Mg2GeSnO6 (space group Cc), +0.5% biaxial strain in the (100) plane; DFT-HSE06; calculated smallest direct gap: 3.982 eV
Ge3Ni4Si (space group Pm, no. 6); DFT (LDA); lattice constant a: 5.235 Å; lattice constant b: 3.378 Å; lattice constant c: 5.651 Å; density: 7.988 g/cm³; mean distance to the nearest neighbour: 2.289 Å; β of the conventional cell: 90.03 °
BaAl2ZrO6 (space group R32); PBE0@PBE; calculated band gap: 5.68 eV
MoSeTe (space group P-6m2), +1.2% biaxial strain in the (0001) plane; HSE06@PBE; calculated smallest direct gap: 1.012 eV
LaS3Y (space group P3m1, no. 156); DFT-PBEsol (remark: doubtful); static dielectric constant: 18.7
wurtzite MgO (space group P63mc, no. 186); PBE0@PBE; calculated band gap: 5.87 eV [experiment: MgO (rock salt, Fm-3m): band gap = 7.7 eV]
WMoN2 (space group P3m1), -0.8% biaxial strain in the (0001) plane; PET-OMat-S (machine-learned potential); energy relative to the unstrained cell: 3.181 meV/atom; mean in-plane stress, positive in tension: -6.285 GPa
I2Li4Se2Sr (space group P4/mmm, no. 123); PBE+D3; elastic Debye temperature: 198.0 K
layered antiperovskite I2Na4O; SevenNet-l3i5 (machine-learned potential); volume: 25.5 Å³/atom [experiment: volume = 25.03 Å³/atom (diffraction)]
C15 LaNi2, ε_biax = +0.5% in the (111) plane; DFT-PBE (remark: without LO-TO splitting); highest zone-center phonon: 207 cm-1
AgCuAl (space group R3m); DFT-PBE; volume: 15.2 Å³/atom
NTa (space group P63/mmc, no. 194); DFT-r2SCAN (remark: without LO-TO splitting); highest zone-center phonon: 517 cm-1
tetragonal GeO2, ε_biax = -1% in the (001) plane; rigid-ion Morse (force field); energy relative to the unstrained cell: 3.049 meV/atom; mean in-plane stress, positive in tension: -5.305 GPa
AuMn (space group Pm-3m, no. 221), keeping the VMn lattice; DFT-PBE; density of states within about 0.2 eV of the Fermi level: 0.933 states/eV per atom; mean Fermi velocity: 3.856 10⁵ m/s; spin polarisation near the Fermi level: -56.02 %; largest spin moment on one atom: 3.022 μB [experiment: unstrained AuMn (phase not stated): ordered moment = 4.6 μB (for Mn, neutron diffraction)]
MoO6W (space group P21/m, no. 11); HSE06@PBE; calculated band gap: 2.63 eV
AlO6SbSr2 (space group Fm-3m, no. 225), at a pressure of 5 GPa; HSE06@PBE; calculated smallest direct gap: 3.958 eV